At the r²SCAN level, Fe₇Sb₄Ti₅ (space group P4̄3m) shows a calculated band gap of 0.0 eV.
At the DD-r2SCANH with spin-orbit coupling level, double perovskite Ba₂NbO₆Sc (space group Fm3̄m) shows a DD-r2SCANH minimum direct gap minus fundamental gap of 0.00 eV.
At the r²SCAN level, Nb₂Ti₂W₂Zn (space group I4/mmm) shows a shear elastic modulus of 50 GPa and a Young's modulus of elasticity of 138 GPa.
According to r²SCAN, Ag₄In₄LaZn₄ (space group I4/mcm) has a calculated band gap of 0.0 eV.
According to r2SCAN+U, double perovskite Ca₂CoO₆Te has a net magnetization of 0.0 μ_B/atom.
At the r²SCAN level, HgInSbTe (space group P3m1) shows a shear elastic modulus of 17 GPa and a Young's modulus of elasticity of 45 GPa.
According to r2SCAN+rVV10, the (101) surface of Tl2SnTeS2 (space group Pnma) has a γ_surf of 0.3 J m-2.
According to HSE, olivine-type GeInLiO₄ has an E_f of -1.8 eV atom⁻¹.
At the r²SCAN level, Be₂GeN₄Si (space group I4̄) (carriers: holes, per-atom: 0.1) shows a r2SCAN superconducting transition temperature at a doping of 0.1 holes per atom of 12.8 K, a superconducting critical temperature Tc at a hole doping of 0.1 per atom (anisotropic theory, r2SCAN) of 13.7 K, an e-ph coupling parameter for 0.1 doped holes per atom using the r²SCAN functional of 0.59 and an Allen–Dynes log-average phonon frequency (0.1 holes/atom, r2SCAN) of 53.8 meV.
According to r²SCAN, Al₂Mg₃O₁₈Si₆ (space group Cccm) (remark: without LO-TO splitting) has a top zone-centre optical mode of 1187 1/cm.
At the r²SCAN level, Au₃Hg (space group Pmma) shows a V/N of 20 A^3/atom.
At the r2SCAN, of the electrons alone, at long wavelengths level, Li4LuSc3C2O4 (space group C2/m) shows a birefringence magnitude of 0.987 and an optical index n of 2.827.
At the Boltzmann equation in the hybrid HSE06 level, NiO₄Ta (space group I4₁md) (temperature: 300) (remark: without scattering by spins) shows a HSE06-BTE ⟨κl⟩ at room temperature of 10.70 W/mK, a lowest principal lattice thermal conductivity (LTC) at room temperature from an HSE06 phonon BTE calculation of 9.44 W/mK and a lattice thermal conductivity anisotropy ratio κ_max/κ_min at room temperature (BTE, HSE06) of 1.40.
According to r²SCAN, a (100)-oriented surface of O₇PbTi₃ (space group P2₁/m) has a γ_surf of 0.3 J m-2.
At the HSE level, CaO₆SiTe (space group P312) shows a V/N of 12 A^3/atom.
As measured, BiNaSe2 (NaCl type, disordered cations, Fm-3m) has a density of 6.4 g/cm³ (powder, pycnometer). At the r2SCAN+rVV10 level, BiNaSe₂ (space group I4₁/amd) shows a density of 6.25 g cm⁻³, an energy above the convex hull of competing phases of 33 meV atom⁻¹ and a cohesive energy (E_coh) of 3.10 eV atom⁻¹.
According to a fit to the RPA's screening (on r2SCAN's bands), Cs₂HgSnTe₄ (space group I4̄2m) has an inverse screening length of 1.11 Å⁻¹.
In the lab, Zr3N4 (I-43d) shows a band gap of 1.6 eV (cubic (c-Zr3N4)). According to DD-r2SCANH with spin-orbit coupling, Th3P4-type zirconium(IV) nitride has a calculated band gap of 1.5 eV.
In the lab, NbTiZr (Im-3m) shows a Young's modulus of 88 GPa (polycrystal, 298 K, tensile test). At the r²SCAN level, NbTiZr (space group P3m1) shows a shear elastic modulus of 28 GPa and a Young's modulus of elasticity of 77 GPa.
According to r²SCAN, InNaSn (space group P6₃mc) has a V/N of 27 A^3/atom.
At the r²SCAN level, ZrSnO4 (space group Pca21) shows a calculated band gap of 3.6 eV.
At the r²SCAN level, the (20-21) surface of WC-type CrC (space group P-6m2) (no spin) shows a γ_surf of 3.6 J m-2.
As measured, YN (Fm-3m) has a smallest direct gap of 1.45 eV (powder, optical absorption edge). As measured, YN (cubic, Fm-3m) has a density of 5.87 g/cm³. At the HSE level, yttrium nitride (space group P6₃/mmc) shows a calculated direct band gap of 1.96 eV, a density of 5.02 g cm⁻³ and an energy above the convex hull of competing phases of 100 meV atom⁻¹.
At the r²SCAN level, a (110)-oriented surface of Ag₂InS₄Sc (space group Imma) shows a γ_surf of 0.4 J m-2.
According to Boltzmann equation in the hybrid HSE06, Au₂BaSnTe₄ (space group I222) has a HSE06 BTE fraction of phonon thermal conductivity arising from intermode tunneling at room temperature of 17.48 %, a lattice thermal conductivity anisotropy ratio κ_max/κ_min at room temperature (BTE, HSE06) of 2.57, a lowest principal lattice thermal conductivity (LTC) at room temperature from an HSE06 phonon BTE calculation of 0.21 W/mK, a mean relative phonon linewidth at room temperature (BTE, HSE06) of 6.01 % and an orientation-averaged phonon thermal conductivity at room temperature calculated with the HSE06 hybrid functional of 0.37 W/mK.
At the r²SCAN level, a (131)-oriented surface of P₂PtSi₂ (space group C2/c) shows an E_vac − EF of 5.1 eV.
As measured, MgCl2 (R-3m) has a band gap of 9.2 eV. According to PBE0, MgCl2 (space group Fd-3m) has a calculated band gap of 7.7 eV.
According to r2SCAN+rVV10, the (100) surface of NbO2 (space group P21/c) has a γ_surf of 1.4 J m-2.
According to r2SCAN with the coupling to phonons, dititanium carbide (space group R3̄m) (spin-orbit: if heavy) has a γ (r2SCAN, with SOC correction if any) of 6.69 mJ/(mol K²).
Experiment gives BiNbO4 (phase not stated) a density of 7.297 g/cm³ (from XRD lattice parameters). At the r2SCAN+rVV10 level, bismuth niobate (space group C2/c) shows a density of 7.77 g cm⁻³, an energy above the convex hull of competing phases of 10 meV atom⁻¹ and a cohesive energy (E_coh) of 5.80 eV atom⁻¹.
At the HSE level, Be5Ge2Si3N10 (space group P-4m2) shows a calculated band gap of 4.6 eV.
According to GGA-PBEsol, lithium vanadium disulfide (space group R3m) has a density of 3.63 g cm⁻³ and an energy above the convex hull of competing phases of 16 meV atom⁻¹.